First-principles data

r2SCAN gives tetragonal Fe2Co4Ga2C (No. 139) a largest spin moment within a sphere of 2.60 μB.
Measurements on RbCo2Se2 (I4/mmm) find an ordered moment of 0.59 μB (single crystal, for Co, SQUID-VSM magnetisation). r2SCAN gives ThCr2Si2-type RbCo2Se2 a largest spin moment within a sphere of 2.08 μB.
r2SCAN predicts that orthorhombic VAs (vanadium arsenide) (No. 63) has a largest spin moment within a sphere of 1.15 μB.
r2SCAN gives tetragonal Hf4CoSi (No. 97) a largest spin moment within a sphere of 1.19 μB.
r2SCAN gives monoclinic Li3MnTi2S6 (No. 12) a largest spin moment within a sphere of 4.26 μB.
r²SCAN+rVV10 gives triclinic C14H14MnN10 (No. 2) a largest spin moment within a sphere of 4.09 μB.
r2SCAN predicts that orthorhombic CuCrSnSe4 (No. 74) has a largest spin moment within a sphere of 2.92 μB and a best other order less best altermagnet of -28 meV per magnetic atom.
r²SCAN+U gives tetragonal NaMnInF6 (No. 102) a largest spin moment within a sphere of 4.27 μB and a best other order less best altermagnet of -0.5 meV per magnetic atom.
r2SCAN predicts that orthorhombic Sc6Fe (No. 62) has a largest spin moment within a sphere of 0.32 μB, a mean spin splitting in the top 1 eV of filled states of 0.019 eV, a mean spin splitting in the bottom 1 eV of empty states of 0.015 eV and a best other order less best altermagnet of 2.2 meV per magnetic atom.
r²SCAN+rVV10 predicts that monoclinic K3Ce2ZrSe6 (No. 12) has a largest spin moment within a sphere of 1.05 μB.
r2SCAN gives trigonal HgCrIO6 (No. 149) a largest spin moment within a sphere of 2.33 μB.
r²SCAN+U predicts that tetragonal YCrO4 (yttrium chromate(V)) (No. 88) has a largest spin moment within a sphere of 0.80 μB.
r2SCAN gives tetragonal MgTi2Co2 (No. 127) a largest spin moment within a sphere of 0.64 μB and a best other order less best altermagnet of -2.6 meV per magnetic atom.
r2SCAN gives orthorhombic Cr6CoRh5 (No. 71) a largest spin moment within a sphere of 2.86 μB.
r2SCAN predicts that tetragonal GdCu2Sn2 (No. 129) has a largest spin moment within a sphere of 7.15 μB.
r2SCAN predicts that CeZn5 (P6/mmm) has a largest spin moment within a sphere of 0.99 μB.
r²SCAN+U predicts that triclinic Ag3FeF8 (No. 1) has a largest spin moment within a sphere of 4.02 μB.
r2SCAN predicts that tetragonal Mn2Fe2NiIrGa2 (No. 115) has a largest spin moment within a sphere of 3.35 μB.
In the lab, BaFe2O4 (Cmc21) shows an ordered moment of 4.58 μB (for Fe). r²SCAN+U gives hexagonal BaFe2O4 (barium monoferrite) (No. 182) a largest spin moment within a sphere of 3.63 μB, a mean spin splitting in the top 1 eV of filled states of 0.007 eV, a mean spin splitting in the bottom 1 eV of empty states of 0.004 eV and a best other order less best altermagnet of 60 meV per magnetic atom.
r2SCAN gives Y2VGa6 (P-3m1) a largest spin moment within a sphere of 2.08 μB.
r2SCAN gives LaFeCo2 (R-3m) a largest spin moment within a sphere of 2.65 μB.
r²SCAN+rVV10 gives orthorhombic BaCaMnS3 (No. 63) a largest spin moment within a sphere of 4.01 μB.
r²SCAN+rVV10 predicts that monoclinic C8H10Mn3N8O10 (No. 14) has a largest spin moment within a sphere of 4.23 μB, a mean spin splitting in the top 1 eV of filled states of 0.014 eV, a mean spin splitting in the bottom 1 eV of empty states of 0.010 eV and a best other order less best altermagnet of 0.4 meV per magnetic atom.
r2SCAN gives trigonal Y6FeSi2S14 (No. 143) a largest spin moment within a sphere of 3.41 μB.
r2SCAN predicts that Ca3V2Cu2P4 (P-3m1) has a largest spin moment within a sphere of 1.51 μB.
r²SCAN+U gives orthorhombic Li2MnP4O12 (No. 62) a largest spin moment within a sphere of 4.22 μB and a best other order less best altermagnet of -0.1 meV per magnetic atom.
r2SCAN gives monoclinic Ag2Ru2O7 (No. 12) a largest spin moment within a sphere of 0.57 μB.
Measurements on BiFeO3 (perovskite, R3c) find an ordered moment of 3.7 μB (for Fe, neutron diffraction). r²SCAN+U gives β-bismuth ferrite a largest spin moment within a sphere of 3.95 μB, a mean spin splitting in the top 1 eV of filled states of 0.032 eV, a mean spin splitting in the bottom 1 eV of empty states of 0.015 eV and a best other order less best altermagnet of 27 meV per magnetic atom.
r2SCAN predicts that rhombohedral K3MnO3Se (No. 161) has a largest spin moment within a sphere of 1.47 μB, a mean spin splitting in the top 1 eV of filled states of 0.003 eV, a mean spin splitting in the bottom 1 eV of empty states of 0.002 eV and a best other order less best altermagnet of 0.5 meV per magnetic atom.
r2SCAN gives VCo3Ni12 (P4/mmm) a largest spin moment within a sphere of 2.13 μB.
r2SCAN predicts that orthorhombic Ce2HfTaN5 (No. 36) has a largest spin moment within a sphere of 0.79 μB, a mean spin splitting in the top 1 eV of filled states of 0.007 eV, a mean spin splitting in the bottom 1 eV of empty states of 0.012 eV and a largest spin polarisation of a current of 40 %.
r²SCAN+U predicts that HgNi2F6 (P-31m) has a largest spin moment within a sphere of 1.75 μB.